Calculated properties

formula & symmetry & theory & average volume per atom [Å^3/atom] & lab value \\
\hline
In2Ga3As5 & I-4m2 & PET-MAD-S 1.6 (machine-learned potential) & 25.0 & - \\
CdZnS2 & R3m & r2SCAN & 22.4 & - \\
α-LiAlO2 & R-3m & r2SCAN+D3(BJ)-ATM & 7.9 & LiAlO2 (P41212): volume 10.43 Å³/atom (345 K, diffraction) \\
NiCu$_{3}$ & R$\bar{3}$m & MACE-MPA-0 (machine-learned potential) & 11.7 & - \\